When tin hexathiohypodiphosphate [R-3, No. 148] is calculated with r2SCAN+rVV10, the formation energy per atom is -0.4 eV/atom.
When Zr₃Sn₄Sb₂ [C2, No. 5] is calculated with r²SCAN, the formation energy per atom is -0.5 eV/atom.
We ran HSE06 on KAlSiO4 [P31c] and found that its volume per atom is 15 A^3/atom. Experimentally, it has a volume of 14.32 Å³/atom (diffraction).
We ran r²SCAN on the (131) surface of Hf₄GaN₂ [Cmcm, No. 63] and found that its surface formation energy is 2.0 J/m2.
When Ti4BeN2 [Cmcm] is calculated with r²SCAN, the electrical resistivity at 300 K is 32 μΩ-cm.
We ran r²SCAN on CaGdPd2As2 [P63/mmc] and found that its volume per atom is 21 A^3/atom.
When Ba₄InTaO₈ [Cmmm, No. 65] is calculated with Boltzmann equation in r2SCAN, the off-diagonal share of κ_lat at 300 K with the r2SCAN meta-GGA is 11.3 %, the ratio of maximum to minimum directional lattice thermal conductivity at 300 K from the Boltzmann transport equation with the r2SCAN functional is 1.35, the lattice contribution to the thermal conductivity along the least conducting axis at 300 K, calculated by solving the BTE with the r²SCAN functional is 2.65 W/m·K, the r2SCAN average phonon linewidth-to-frequency ratio at 300 K is 3.3 % and the isotropic average of the lattice thermal conductivity tensor at 300 K (Boltzmann transport, r2SCAN meta-GGA) is 3.22 W/m·K.
When CsNa₆Hg₄ [P4/mmm, No. 123] is calculated with r²SCAN, the volume per atom is 37 A^3/atom.
We ran r²SCAN on Zn₃MnS₄ [P3m1, No. 156] and found that its maximum atomic magnetic moment μ_max is 4.10 Bohr magnetons, its spontaneous magnetization is 0.00 T and its energy gain of the FM state over the most stable alternative spin configuration is -135 meV per magnetic atom.
We ran r²SCAN on NbTcAl [Amm2, No. 38] and found that its mass density is 7.65 g cm⁻³, its energy above the lowest-energy combination of other phases is 133 meV/atom, its cohesion energy is 5.76 eV/atom and its density of states at the Fermi level is 0.82 per eV per atom.
We ran r²SCAN on Y₄Al₂O [I4/mmm, No. 139] and found that its r2SCAN resistivity of a square wire of width 8 nm at 300 K, including any spin-orbit correction is 146.4 μΩ-cm, its electron momentum relaxation time at 300 K (Drude model) is 17.0 fs, its phonon-limited resistivity at 77 K from the Ziman formula (r2SCAN, including any spin-orbit correction) is 20.07 μΩ-cm, its r2SCAN plasma frequency is 1.60 eV, its temperature coefficient of the phonon-limited resistivity at 300 K (r2SCAN, with any spin-orbit correction) is 0.357 % per K and its ρ_max/ρ_min over directions (r2SCAN, SOC-corrected where applicable) is 1.54.
When Cd2SnSiAs4 [I-4] (temperature: 300) is calculated with HSE06, the HSE06 κph(300 K) along the crystallographic c axis from the Peierls–Boltzmann equation is 6.56 W/m·K.
When Sc₂Mo [P4/nmm, No. 129] is calculated with r²SCAN, the shear modulus of elasticity is 45 GPa and the Young modulus is 115 GPa.
When Ba₂VCl₆ [P2₁/c, No. 14] is calculated with HSE06, the phonon MFP at 50% of cumulative κL at 300 K from the HSE06 Boltzmann transport equation is 19.0 nm and the 4-phonon scattering normalised by total scattering for heat-transporting modes at 300 K (phonon Boltzmann equation, HSE06 hybrid DFT) is 9.4 %.
We ran r2SCAN+rVV10 on the (10-17) surface of Y₂N [R-3m, No. 166] and found that its surface formation energy is 1.3 J/m2.
When rubidium tetraperoxomolybdate(VI) [P2₁/c, No. 14] is calculated with r2SCANh, the ion-clamped dielectric constant is 2.62, the frequency of the softest optical mode at the Brillouin-zone center is 33 cm^-1 and the wavenumber of the highest vibrational mode at the Brillouin zone center with TO–LO splitting is 976 cm^-1.
We ran anisotropic Eliashberg theory in r2SCAN on Y₂Rh₃Ga₅ [Ibam, No. 72] and found that its anisotropic Eliashberg Tc (r2SCAN, with any spin-orbit correction) is 0.0 K.
We ran HSE06 on tetragonal zirconium(IV) oxide and found that its volume per atom is 11 A^3/atom. Experimentally, it has a volume of 11.16 Å³/atom (diffraction).
We ran r2SCAN+rVV10 on Sc4SbTe4 [C2/m] and found that its formation energy per atom is -1.4 eV/atom.
We ran PBEsol on ZrSnO₄ [Cmmm, No. 65] and found that its shear modulus of elasticity is 91 GPa and its Young modulus is 237 GPa.
We ran r²SCAN on BaPdSi₃ [I4mm, No. 107] and found that its spectral width of the hyperbolic region is 0.00 eV, its metric chroma (C*) is 3, its CIE L* is 73, its colour coordinate a* is 1, its CIELAB b* is -3 and its smallest principal plasma frequency ħω_p is 3.64 eV.
When X1-lanthanum monosilicate is calculated with r²SCAN, the κL along a at 300 K (BTE, r2SCAN) is 3.03 W/m·K, the b-axis κl at T = 300 K obtained by solving the BTE with the r²SCAN functional is 2.65 W/m·K, the c-axis lattice thermal conductivity at 300 K from the Boltzmann transport equation with r2SCAN is 3.45 W/m·K, the phonon mean free path at 50% cumulative lattice thermal conductivity at 300 K (BTE, r2SCAN) is 33.2 nm, the directionally averaged lattice thermal conductivity κl at 300 K for a monoisotopic composition (Peierls–Boltzmann equation, r2SCAN) is 3.10 W/m·K and the four-phonon contribution to the total scattering rate of heat-carrying phonons at 300 K (BTE, r2SCAN) is 4.9 %.
When ScOsGe [P-62m, No. 189] is calculated with r²SCAN, the middle principal plasma frequency normalised by the highest is 0.19, the α_sol (flat surface) is 49 %, the light transmittance τv of a layer of thickness 10 nm under daylight illumination is 22 %, the −ε′/ε″ (633 nm) is 0.00, the optical reflectivity at a wavelength of 633 nm is 53 % and the absolute reflectance anisotropy between polarizations at 633 nm is 1 points.
We ran HSE06 on Ni₂Mn₃O₈ [C2/m, No. 12] (temperature: 300) and found that its 4-phonon scattering normalised by total scattering for heat-transporting modes at 300 K (phonon Boltzmann equation, HSE06 hybrid DFT) is 3.2 % and its phonon MFP at 50% of cumulative κL at 300 K from the HSE06 Boltzmann transport equation is 106.7 nm.
When Zr₅CuIn₃ [P-62m, No. 189] (non-spin-polarized) is calculated with r²SCAN, the volume per atom is 21 A^3/atom.
We ran HSE06 on YNbN₂ [P6₃/mmc, No. 194] (temperature: 300) and found that its BTE-calculated κ_latt in the direction of easiest heat flow at 300 K (DFT-HSE06) is 109.71 W/m·K, its average isotopically pure lattice thermal conductivity at 300 K (BTE, HSE06) is 94.61 W/m·K, its 4-phonon scattering normalised by total scattering for heat-transporting modes at 300 K (phonon Boltzmann equation, HSE06 hybrid DFT) is 9.3 %, its phonon MFP at 50% of cumulative κL at 300 K from the HSE06 Boltzmann transport equation is 171.2 nm, its BTE-calculated a-axis lattice thermal conductivity κL at T = 300 K at the HSE06 level is 109.71 W/m·K and its bb component of the lattice thermal conductivity tensor at 300 K (BTE with HSE06 force constants) is 109.71 W/m·K.
When YSe2 [Immm] is calculated with r2SCAN+rVV10, the formation energy per atom is -1.8 eV/atom.
We ran HSE06 on Cr₃(P₂O₇)₂ [P-1, No. 2] (remark: without scattering by spins) and found that its BTE-calculated a-axis lattice thermal conductivity κL at T = 300 K at the HSE06 level is 8.16 W/m·K, its bb component of the lattice thermal conductivity tensor at 300 K (BTE with HSE06 force constants) is 5.25 W/m·K, its HSE06 κph(300 K) along the crystallographic c axis from the Peierls–Boltzmann equation is 7.76 W/m·K, its average isotopically pure lattice thermal conductivity at 300 K (BTE, HSE06) is 7.10 W/m·K and its BTE-calculated κ_latt in the direction of easiest heat flow at 300 K (DFT-HSE06) is 8.77 W/m·K.
We ran r²SCAN on clinopyroxene ZnSiO3 [C2/c] and found that its computed Eg (direct) is 4.34 eV.
We ran r2SCAN+rVV10 on AgSn₄Se₅ [I4/m, No. 87] and found that its net magnetization is 0.0 Bohr magnetons per atom.
We ran r2SCAN+rVV10 on ScSbS₃ [P2₁/m, No. 11] and found that its volume per atom is 23 A^3/atom.
We ran r²SCAN on titanium monoboride [Cmcm, No. 63] and found that its mass density is 4.60 g cm⁻³, its energy above the lowest-energy combination of other phases is -14 meV/atom, its cohesion energy is 6.31 eV/atom and its density of states at the Fermi level is 0.46 per eV per atom. In the lab, TiB (Pnma) shows a density of 4.52 g/cm³ and a cohesive energy of 279 kcal/mol (298 K).